Gd2O3 [P-1] by DFT-r2SCAN → modulus of rigidity (G) 56 GPa, Young modulus 148 GPa [experiment: Gd2O3 (C2/m): shear modulus 58.8 GPa (polycrystal, room-temperature moduli extrapolated linearly to zero porosity); Gd2O3 (phase not stated): Young's modulus 124 GPa (ceramic, containing about 2% Tb, sintered at 1500 C)]
Ba2Te7O16 [C2], (100) surface by DFT-r2SCAN → specific surface energy 0.4 J m⁻²
B8 magnesium telluride by DFT-r2SCAN → B0 50 GPa
PtSrPH [P2₁3, #198] by r2SCAN+rVV10 → net spin moment 0.0 μB/atom
IrGaPtTeS₂ [P2₁, #4], (100) surface by DFT-r2SCAN → E_vac − E_VBM 5.3 eV
Y₁₃Li₃O₁₀N₆ [P4/mmm, #123] by DFT-r2SCAN → volume per atom 14 Å3/atom
IrB (iridium monoboride) [P6̄m2, #187] by DFT-r2SCAN → net spin moment 0.0 μB/atom
zinc platinum oxide ZnPt₃O₇ [R3̄, #148], temperature: 300 by DFT-r2SCAN → r2SCAN Boltzmann-transport lattice thermal conductivity κl along the best-conducting direction at room temperature 73.12 W/m-K, directionally averaged lattice thermal conductivity κl at room temperature for a monoisotopic composition (Peierls–Boltzmann equation, r2SCAN) 52.51 W/m-K, four-phonon contribution to the total scattering rate of heat-carrying phonons at room temperature (BTE, r2SCAN) 6.5 %, κ-weighted median phonon MFP (r2SCAN, BTE, 300 K) 287.5 nm, a-axis lattice thermal conductivity at room temperature (r2SCAN, phonon BTE) 73.12 W/m-K, BTE-calculated b-direction phonon thermal conductivity κph at room temperature in r2SCAN 73.12 W/m-K
W₃TaO₉F₃ [R3m, #160], spin polarization neglected by DFT-r2SCAN → volume per atom 14 Å3/atom
cesium indium selenide CsInSe₂ [C2/c, #15] by r2SCAN+rVV10 → net spin moment 0.0 μB/atom
AgBS2 [I-42d] by DFT-r2SCAN → enthalpy of formation -0.3 eV atom⁻¹
(C₂H₆)(CH₄)(HCl)₂(PCl₂F) [P1, #1], (011) surface by r2SCAN+rVV10 → specific surface energy 0.1 J m⁻²
MoAl2As2S2 [R3m] by DFT-r2SCAN → ρ 4.16 g/cm^3, energy above the convex hull of competing phases 45 meV per atom, E_coh 4.26 eV atom⁻¹
Ca2GeSe4 [Pnma], (201) surface by DFT-r2SCAN → specific surface energy 0.5 J m⁻²
Ga₄ON₃ [P4̄3m, #215] by DFT-r2SCAN → reflectance difference between polarizations at 555 nm 0 points
W₃O₁₃P₂ [P6̄2m, #189] by DFT-PBEsol → ρ 5.35 g/cm^3, DOS(EF) 0.18 per eV per atom
clinobarylite (Be₂BaSi₂O₇) by DFT-r2SCAN → calculated band-gap energy 6.6 eV
niobium molybdenum nitride NbMoN [P4/mmm, #123] by DFT-r2SCAN → calculated band-gap energy 0.0 eV
lithium indium gallium telluride Li₃In₂GaTe₆ [I4̄2d, #122] by DFT-HSE06 → calculated band-gap energy 2.4 eV
Cu3Pt6SiB3S14 [P2221], (121) surface by DFT-PBEsol (remark: may be polar) → specific surface energy 0.9 J m⁻²
Ga3AlN4 [I-42m], (110) surface by DFT-r2SCAN → specific surface energy 2.2 J m⁻²
TaNb2N4 [I4/mmm], wavelength: 633, thickness: 10 by PBEsol, from the optical spectrum → Drude plasma frequency 6.44 eV
OF2 [Aea2], (122) surface by r2SCAN+rVV10 → specific surface energy 0.1 J m⁻²
calcium scandium oxide CaSc₃O₅ [Cmcm, #63], (132) surface by DFT-r2SCAN → specific surface energy 1.2 J m⁻²
strontium lead telluride Sr₃PbTe₄ [R3̄m, #166] by r2SCAN+rVV10 → modulus of rigidity (G) 23 GPa, Young modulus 58 GPa
MgGa(BO3)(CO3) [R3] by r2SCAN+rVV10 → ρ 3.95 g/cm^3, energy above the convex hull of competing phases 31 meV per atom, E_coh 5.90 eV atom⁻¹
V₃Mg₃BaTlO₁₂ [Imma, #74] by DFT-r2SCAN → B0 88 GPa
bismuth vanadium oxide Bi₂₄V₂O₄₁ [P222, #16] by DFT-r2SCAN → static k value 49
protactinium zirconium nitride PaZr₅N₆ [C2/m, #12] by r2SCAN with the coupling to phonons → Sommerfeld constant γ from r2SCAN 19.34 mJ/(mol K²)
Mo₂Tc intermetallic [I4/mmm, #139] by r2SCAN, from the Fermi surface → average plasma frequency 8.45 eV
Mg2ZrTa2O9 [R-3c] by DFT-HSE06 → calculated minimum direct band gap 5.66 eV, calculated fundamental gap including spin–orbit effects 5.58 eV, ρ 6.62 g/cm^3, energy above the convex hull of competing phases 55 meV per atom
FeInGa₂ intermetallic [P2₁/c, #14], temperature: 300, bands: hse06, carriers: holes, doping: 19 by perturbation theory (r2SCAN) → high-frequency dielectric constant used as input to AMSET 24.7